DFT results

Q: What does GGA-PBEsol give for AgLiCdO2 (P3m1, no. 156)?
A: The calculated electronic band gap is 0.00 eV.

Task: estimate the HSEsol result for ZrTi2AlB (P4/mmm, no. 123).
Answer: calculated electronic band gap 0.00 eV

Task: estimate the HSE06 hybrid DFT result for Hf2TiMoN4 (P2/m).
Answer: calculated electronic band gap 0.00 eV

Q: What does rSCAN give for Mn3PdC (Pm-3m, no. 221) (remark: not the ground state)?
A: The calculated electronic band gap is 0.00 eV.

Q: What does M06-2X give for lithium iodate (P6_3, no. 173) (-0.8% biaxial strain parallel to (0001))?
A: The calculated electronic band gap is 8.33 eV.
In the lab, unstrained LiIO3 (P63) shows a band gap of 4.37 eV (298 K).

Q: What does WC give for CdLa3O (Pm-3m, no. 221)?
A: The calculated electronic band gap is 0.00 eV.

Task: estimate the HSE06 hybrid DFT result for Ti3Au2Ga (P4/mmm, no. 123).
Answer: calculated electronic band gap 0.00 eV

Task: estimate the HSE06 hybrid DFT result for CdZn3Se3Te (P3m1, no. 156) (+0.75% [11-20] uniaxial strain).
Answer: calculated electronic band gap 0.70 eV

Q: What does HSE06 hybrid DFT give for InGaN2 (P3m1, no. 156) (6 GPa)?
A: The calculated electronic band gap is 1.62 eV.
In the lab, In0.5Ga0.5N (alloy, wurtzite, P63mc) shows a band gap of 1.75 eV (film, 295 K, optical absorption).

Q: What does GLLB-SC give for zinc(II) oxide?
A: The calculated electronic band gap is 2.32 eV.
In the lab, it shows a band gap of 3.35 eV (hexagonal).

Task: estimate the HSE06 hybrid DFT result for Rh4Co (I4/m, no. 87).
Answer: calculated electronic band gap 0.00 eV

Task: estimate the r2SCAN meta-GGA result for AlZr6Sn (P-6m2, no. 187).
Answer: calculated electronic band gap 0.00 eV

Q: What does GGA-PBEsol give for Ba4N2HI (R-3m, no. 166)?
A: The calculated electronic band gap is 0.99 eV.

Q: What does B3LYP+SOC give for Al2GeTe (I-42d, no. 122) (applied [100]–[001] shear of +1.5%)?
A: The calculated electronic band gap is 2.06 eV.

Task: estimate the HSE06 hybrid DFT result for KNa2TlBrCl3 (Pm, no. 6) (+3% biaxial strain parallel to (001)).
Answer: calculated electronic band gap 4.60 eV

Q: What does HSE06 hybrid DFT give for Ba3Sr5Pb16 (Pm, no. 6) (in the Ba3Sr5Sn16 lattice)?
A: The calculated electronic band gap is 0.00 eV.

Q: What does HSE06 hybrid DFT give for KZnSb (P4/nmm)?
A: The calculated electronic band gap is 0.00 eV.

Q: What does rSCAN give for Ta2Si (P63/mmc)?
A: The calculated electronic band gap is 0.00 eV.
Measurements on Ta2Si (I4/mcm) find a band gap of 0 eV (metallic, no gap).

Q: What does HSE12+SOC give for MgYCuP2 (Cm, no. 8)?
A: The calculated electronic band gap is 1.10 eV.

Task: estimate the GGA-PBEsol result for 2H-carborundum (P6_3mc, no. 186) (+2.4% biaxial strain parallel to (11-20)).
Answer: calculated electronic band gap 1.96 eV
In the lab, unstrained SiC (2H, P63mc) shows a band gap of 3.3 eV.

Q: What does HSEsol give for Mg5Se2Te3 (I-4m2, no. 119) (+1.6% [001] uniaxial strain)?
A: The calculated electronic band gap is 2.86 eV.

Q: What does HSE12s give for ScPt2Ga4 (R-3m, no. 166)?
A: The calculated electronic band gap is 0.00 eV.

Q: What does GGA-PBEsol give for Y2BiO2 (I4/mmm) (+2.4% biaxial strain in the (100) plane, other dimensions held)?
A: The calculated electronic band gap is 0.00 eV.
As measured, unstrained Y2BiO2 (I4/mmm) has a band gap of 0 eV (a metal, no gap).

Task: estimate the HSEsol result for SnGe4 (C2/m, no. 12) (remark: doubtful).
Answer: calculated electronic band gap 0.26 eV

Q: What does AM05 give for Al5P4Sb (R3m, no. 160) (+1% biaxial (0001) strain at constant perpendicular cell length) (remark: doubtful: the gap is so narrow that the bands may be crossed or inverted)?
A: The calculated electronic band gap is 0.12 eV.

Task: estimate the LC-ωPBE result for MgZrN2 (R-3m, no. 166) (-2% biaxial strain parallel to (0001)).
Answer: calculated electronic band gap 6.72 eV

Q: What does r²SCAN+SOC give for Y6ZnAg (I4/mmm, no. 139)?
A: The calculated electronic band gap is 0.00 eV.

Task: estimate the r²SCANh result for Cd2PbS3 (P6_3mc, no. 186).
Answer: calculated electronic band gap 2.31 eV

Q: What does HSE06+D3(BJ) give for WTi3SSe7 (P3m1, no. 156)?
A: The calculated electronic band gap is 0.00 eV.

Q: What does GGA-PBEsol give for Ga3AlN3As (Pm) (on the lattice of In3AlN3As)?
A: The calculated electronic band gap is 0.00 eV.

Task: estimate the DD-RSH-CAM result for rhombohedral boron nitride (-2% [11-20] uniaxial strain).
Answer: calculated electronic band gap 6.39 eV
Measurements on unstrained BN (3-layer polytype, R3m) find an optical gap of 5.95 eV (8 K, micro-photoluminescence).

Task: estimate the HSE06 hybrid DFT result for ScInGa2N4 (P3m1, no. 156) (4.5 GPa).
Answer: calculated electronic band gap 2.32 eV